DFT results

r2SCAN-L predicts that CdGe2 [R-3m] (in the MgGe2 lattice) has an electronic density of states near the Fermi level (within about 0.2 eV) of 0.287 states/eV per atom and a Fermi velocity averaged over the Fermi surface of 9.898 10⁵ m/s. DFT-r2SCAN gives NbSn2 [Fddd] an average volume per atom of 22.5 Å³ per atom. Measurements on it find a volume of 22.12 Å³/atom (diffraction). DFT-r2SCAN gives Pb5S6 [C2/m] an average volume per atom of 27.1 Å³ per atom. DFT-r2SCAN predicts that Mg2ZrTiO6 [R3] has a lattice parameter a of 5.174 angstrom, a unit-cell parameter c of 28.00 angstrom, a ρ_calc of 4.354 g/cc, an average nearest-neighbor distance of 1.968 angstrom, a min. O–1NN distance of 1.878 angstrom and a largest O–ligand distance in the first coordination shell of 2.220 angstrom. DFT-PBEsol predicts that CaPtN [P42/mmc] has a formation energy from the elements of -0.80 eV per atom. DFT-r2SCAN predicts that CsH5P2O8 [P-1] (+1.5% biaxial strain parallel to (100)) has a m_e* of 0.50 mₑ. OFR2 predicts that LaCoSn6 [P4/mmm] (at 1 GPa) has an electronic density of states near the Fermi level (within about 0.2 eV) of 0.802 states/eV per atom. DFT-PBEsol gives Ta2IrAl5 [C2/m] (uniaxially strained by +1.2% along [010]) an electronic density of states near the Fermi level (within about 0.2 eV) of 0.538 states/eV per atom, a strain energy per atom of 1.490 meV atom⁻¹ and a uniaxial stress (tension positive) of 2.481 GPa. PET-OMat-S+D3(BJ) (machine-learned potential) gives Zr2TiPd2Ni2As4 [Pm] (-3% biaxial strain parallel to (001)) a strain energy per atom of 23.71 meV atom⁻¹ and an avg. in-plane stress (+ = tension) of -8.126 GPa. v2-sregTM gives La2CoPt3Ge4 [P-4m2] (spins ferromagnetic) a net spin moment of 0.11 μB/atom. rVV10 gives ZrSnPtSe6 [P3m1] (+3% biaxial strain parallel to (0001)) an average volume per atom of 25.6 Å³ per atom. DFT-r2SCAN predicts that NiPd2Fe [P4/mmm] (-1% biaxial strain in the (001) plane) (remark: doubtful) has a Fermi velocity averaged over the Fermi surface of 3.619 10⁵ m/s. DFT-PBEsol predicts that TiTaNb [P3m1] has a computed band gap of 0.00 eV. MACE-MPA-0 (machine-learned potential) predicts that CaAg2SnSSe3 [P1] has a min. optical phonon freq. at Γ (imag. as negative) of 22.41 cm-1. MGGAC predicts that Sc2HfTiRu2Co2 [P4mm] has an electronic density of states near the Fermi level (within about 0.2 eV) of 0.381 states/eV per atom, an electron spin polarization in an energy window around E_F of 38.76 % and a largest local magnetic moment (spin contribution) of 1.308 μB. DFT-PBEsol predicts that Cu2CdSiSe4 [Ama2] has a bulk modulus B of 63 GPa. DFT-PBEsol predicts that Mg2ZnO3 [I4/mmm] (+1% biaxial strain parallel to (100)) (remark: without LO-TO splitting) has a highest phonon wavenumber at q = 0 (without LO–TO splitting) of 546 cm-1. DFT-HSE06 predicts that SnHg2Zn3Te6 [C2] has an electronic density of states near the Fermi level (within about 0.4 eV) of 0.184 states/eV per atom. DFT-PBEsol gives VTa2Se4 [C2/m] a ρ_calc of 9.205 g/cc, an average nearest-neighbor distance of 2.544 angstrom, a lattice parameter a of 13.56 angstrom, a unit-cell parameter b of 3.428 angstrom, a unit-cell parameter c of 6.260 angstrom and a ∠(a, c) of the conventional cell of 115.4 deg. rev-vdW-DF2 gives Cl [Cmce] (at 6 GPa) an average volume per atom of 20.1 Å³ per atom. Experimentally, Cl (Cmce) at ambient pressure has a volume of 27.89 Å³/atom (55 K, diffraction). DFT-r2SCAN predicts that MnSb4Se7 [C2/m] (++− spin pattern) (remark: doubtful) has a relative total energy (ferromagnetic start = 0) of -1.357 meV per Mn atom. HSE12s gives TaCuSi [P63/mmc] an electronic density of states near the Fermi level (within about 0.2 eV) of 0.224 states/eV per atom, a shear modulus (VRH average) of 103.3 GPa, a Young's modulus (Voigt–Reuss–Hill average) of 264.7 GPa, a stiffness matrix element C11 of 344.5 GPa, a stiffness matrix element C12 of 148.6 GPa and a stiffness matrix element C13 of 148.8 GPa. TPSS gives Pb2TiRuO6 [P4/mmm] a net spin moment of 0.16 μB/atom. DFT-PBEsol predicts that LaY2In3Se6 [C2/m] (C2/m order with 56% unlike pairs) has a formation energy from the elements of -1.29 eV per atom.